At the DFT-PBEsol level, Zn2Cd2MgTe5 (Imm2) shows a unit-cell edge length a of 4.447 angstrom, a b-axis length of 4.453 angstrom and a cell length c of 31.76 angstrom. According to DFT-PBE, Pb2HfTiO6 (R3m) has a unit-cell edge length a of 5.750 angstrom, a cell length c of 14.28 angstrom, a mass density of 8.973 g cm⁻³ and an average nearest-neighbor distance of 2.073 angstrom. At the DFT-PBEsol level, In3PAs2 (Imm2) shows a unit-cell edge length a of 4.256 angstrom, a b-axis length of 12.77 angstrom and a cell length c of 6.012 angstrom. At the DFT-PBE level, InAlN2 (P3m1) shows a unit-cell edge length a of 3.336 angstrom, a cell length c of 5.500 angstrom, a mass density of 5.318 g cm⁻³, an average nearest-neighbor distance of 1.967 angstrom and a separation of the closest pair of atoms of 1.875 angstrom. According to DFT-PBEsol, an Ag substitutional on Mg (AgMg) in PbMgO3 (R3c) (Ag doping level: 25%) has a unit-cell edge length a of 5.479 angstrom, a cell length c of 14.50 angstrom, an average nearest-neighbor distance at the 6-coordinate dopant site of 2.255 angstrom and a lattice volume change on a per-atom basis of 3.678 %. At the DFT-PBEsol level, ZnMgO2 (P4/mmm) shows a unit-cell edge length a of 3.004 angstrom and a cell length c of 4.238 angstrom. According to DFT-PBE, ZrHf3O8 (P1) has a unit-cell edge length a of 5.077 angstrom, a b-axis length of 5.108 angstrom and a cell length c of 5.301 angstrom. At the DFT-PBEsol level, NiPtW (Imm2) shows a unit-cell edge length a of 2.714 angstrom, a b-axis length of 3.761 angstrom, a cell length c of 7.988 angstrom, a mass density of 17.82 g cm⁻³, an average nearest-neighbor distance of 2.625 angstrom and a separation of the closest pair of atoms of 2.617 angstrom. According to DFT-PBE, Ga2In3PAs4 (Cm) has a unit-cell edge length a of 7.316 angstrom, a b-axis length of 4.224 angstrom and a cell length c of 17.42 angstrom. At the DFT (LDA) level, a Cl substitutional on S (ClS) (site 1 of 6) in HgCdS2 (Cm) (Cl doping level: 8.33%) shows a unit-cell edge length a of 21.42 angstrom, a b-axis length of 4.140 angstrom, a cell length c of 6.768 angstrom, an average nearest-neighbor distance at the 4-coordinate dopant site of 2.753 angstrom and a lattice volume change on a per-atom basis of 2.309 %. According to DFT-r2SCAN, a P substitutional on S (PS) (site 3 of 4) in Sn2Pb5S4Se3 (Imm2) (P doping level: 12.5%) has a unit-cell edge length a of 4.201 angstrom, a b-axis length of 5.995 angstrom, a cell length c of 30.18 angstrom, an average nearest-neighbor distance at the 6-coordinate dopant site of 2.896 angstrom and a lattice volume change on a per-atom basis of -1.197 %. According to DFT-PBEsol, a Se substitutional on Sb (SeSb) (site 2 of 2) in In5Sb4Bi (Imm2) (Se doping level: 12.5%) has a unit-cell edge length a of 4.637 angstrom, a b-axis length of 23.22 angstrom, a cell length c of 6.540 angstrom, an average nearest-neighbor distance at the 4-coordinate dopant site of 2.784 angstrom and a lattice volume change on a per-atom basis of -0.284 %. According to DFT-PBE, an O substitutional on N (ON) (site 5 of 6) in AlGa2In3N6 (P3m1) (1/24 substitution) has a unit-cell edge length a of 3.377 angstrom, a cell length c of 16.69 angstrom, an average nearest-neighbor distance at the 4-coordinate dopant site of 2.145 angstrom and a lattice volume change on a per-atom basis of 0.363 %. At the DFT-r2SCAN level, N substituting for O (next to 2 Al and 2 Hf) in Al4HfTiO10 (Amm2) (5% N) shows a unit-cell edge length a of 9.925 angstrom, a b-axis length of 3.648 angstrom, a cell length c of 9.365 angstrom, an average nearest-neighbor distance at the 4-coordinate dopant site of 2.105 angstrom and a lattice volume change on a per-atom basis of 0.369 %. According to DFT-r2SCAN, an As substitutional on S (AsS) in rock-salt magnesium sulphide (Fm-3m) (1/27 substitution) has a unit-cell edge length a of 5.217 angstrom, an average nearest-neighbor distance at the 6-coordinate dopant site of 2.665 angstrom and a lattice volume change on a per-atom basis of 0.783 %. According to DFT-PBEsol, P substituting for Si (site 4 of 6) in Si6Ge5Sn (P3m1) (1 in 18) has a unit-cell edge length a of 3.977 angstrom, a cell length c of 19.42 angstrom, an average nearest-neighbor distance at the 4-coordinate dopant site of 2.477 angstrom and a lattice volume change on a per-atom basis of -0.178 %. According to DFT (LDA), Ti2Hf (C2/m) has a unit-cell edge length a of 10.68 angstrom, a b-axis length of 2.978 angstrom, a cell length c of 6.882 angstrom, a mass density of 8.581 g cm⁻³, an average nearest-neighbor distance of 2.811 angstrom and a lattice parameter β (conventional cell) of 104.1 degrees. According to DFT-PBEsol, SbSe26 (C2) has a unit-cell edge length a of 12.63 angstrom, a b-axis length of 12.35 angstrom and a cell length c of 8.643 angstrom. At the DFT-PBEsol level, a N substitutional (NC) in a sheet of carbon (C) (1/32 substitution) shows a unit-cell edge length a of 2.454 angstrom, a height difference Δz between the highest and lowest atoms of 0.000 angstrom, an average nearest-neighbor distance at the 3-coordinate dopant site of 1.404 angstrom and an areal strain based on area per atom of -0.390 %. At the DFT-PBEsol level, a N substitutional on O (NO) (next to 2 Ge and 1 Hf) in HfGe2SiO8 (Cmmm) (N doping level: 6.25%) shows a unit-cell edge length a of 6.226 angstrom, a b-axis length of 6.432 angstrom, a cell length c of 5.884 angstrom, an average nearest-neighbor distance at the 3-coordinate dopant site of 1.987 angstrom and a lattice volume change on a per-atom basis of 0.712 %. According to DFT-PBEsol, Si substituting for Sb (next to 3 Al and 1 In) in In4AlP3Sb2 (Cm) (1 in 6) has a unit-cell edge length a of 7.340 angstrom, a b-axis length of 4.245 angstrom, a cell length c of 17.68 angstrom, an average nearest-neighbor distance at the 4-coordinate dopant site of 2.471 angstrom and a lattice volume change on a per-atom basis of -1.967 %. At the PBE+D3(BJ) level, an As substitutional on S (AsS) (site 3 of 3) in W2S3Se (P3m1) (1/12 substitution) shows a unit-cell edge length a of 3.201 angstrom, a cell length c of 12.17 angstrom, an average nearest-neighbor distance at the 3-coordinate dopant site of 2.539 angstrom and a lattice volume change on a per-atom basis of 0.003 %. At the DFT-PBEsol level, an Al substitutional on Si (AlSi) (12-fold site) in titanium disilicide (TiSi2) (C2/c) (1/20 substitution) shows a unit-cell edge length a of 3.524 angstrom, a b-axis length of 13.31 angstrom, a cell length c of 3.573 angstrom, an average nearest-neighbor distance at the 12-coordinate dopant site of 2.745 angstrom and a lattice volume change on a per-atom basis of 0.527 %. According to PBE+D3(BJ), Sb substituting for Te in In4TeSeS2 (P3m1) (under -1.5% of biaxial strain in the (0001) plane (on the ordered crystal's own axes), 1 in 4) has a unit-cell edge length a of 3.976 angstrom, a cell length c of 16.81 angstrom, an average nearest-neighbor distance at the 3-coordinate dopant site of 2.829 angstrom and a lattice volume change on a per-atom basis of 0.460 %. At the PBE+D3(BJ) level, a P substitutional on Se (PSe) in hafnium(IV) selenide (HfSe2) (P-3m1) (doped with 25% phosphorus and biaxially strained by -3% in the (0001) plane) shows a unit-cell edge length a of 3.604 angstrom, a cell length c of 5.919 angstrom, an average nearest-neighbor distance at the 3-coordinate dopant site of 2.586 angstrom and a lattice volume change on a per-atom basis of -3.532 %. At the DFT-PBE level, CoAgSrAs2 (P4/nmm) shows a unit-cell edge length a of 4.367 angstrom, a cell length c of 10.21 angstrom, a mass density of 6.894 g cm⁻³, an average nearest-neighbor distance of 2.626 angstrom and a separation of the closest pair of atoms of 2.352 angstrom. According to DFT-PBEsol, Ag substituting for Li in LiPt3CdZn3 (P-4m2) (1 in 4) has a unit-cell edge length a of 3.810 angstrom, a cell length c of 8.109 angstrom, an average nearest-neighbor distance at the 12-coordinate dopant site of 2.751 angstrom and a lattice volume change on a per-atom basis of 1.203 %. At the DFT-PBEsol level, rubidium germanium trichloride (RbGeCl3) (P21/m) shows a unit-cell edge length a of 5.691 angstrom, a b-axis length of 6.946 angstrom, a mass density of 2.952 g cm⁻³, an average nearest-neighbor distance of 2.529 angstrom, a lattice parameter β (conventional cell) of 106.2 degrees and an average distance d_avg from Rb to the 10 nearest atoms of 3.476 angstrom. Experimentally, RbGeCl3 (P21/m) has a = 7.988, b = 6.941, c = 5.8 Å (diffraction, on the paper's own axes). At the DFT-PBEsol level, Si4GeSn3 (R3m) shows a unit-cell edge length a of 4.126 angstrom and a cell length c of 41.15 angstrom. According to DFT-PBEsol, Zn4CdS4Te (Cm) has a unit-cell edge length a of 6.833 angstrom, a b-axis length of 3.956 angstrom, a cell length c of 16.41 angstrom, a mass density of 4.762 g cm⁻³, an average nearest-neighbor distance of 2.366 angstrom and an average distance d_avg from Te to the 4 nearest atoms of 2.558 angstrom. At the DFT-PBEsol level, Al6WNb (P4/mmm) shows a unit-cell edge length a of 3.812 angstrom, a cell length c of 8.396 angstrom, a mass density of 5.969 g cm⁻³, an average nearest-neighbor distance of 2.696 angstrom and an average distance d_avg from Nb to the 12 nearest atoms of 2.807 angstrom. At the rev-vdW-DF2 level, IrCoCl6 (C2) shows a unit-cell edge length a of 5.885 angstrom, a b-axis length of 10.20 angstrom, a cell length c of 5.895 angstrom, a mass density of 4.587 g cm⁻³, an average nearest-neighbor distance of 2.269 angstrom and a lattice parameter β (conventional cell) of 108.4 degrees.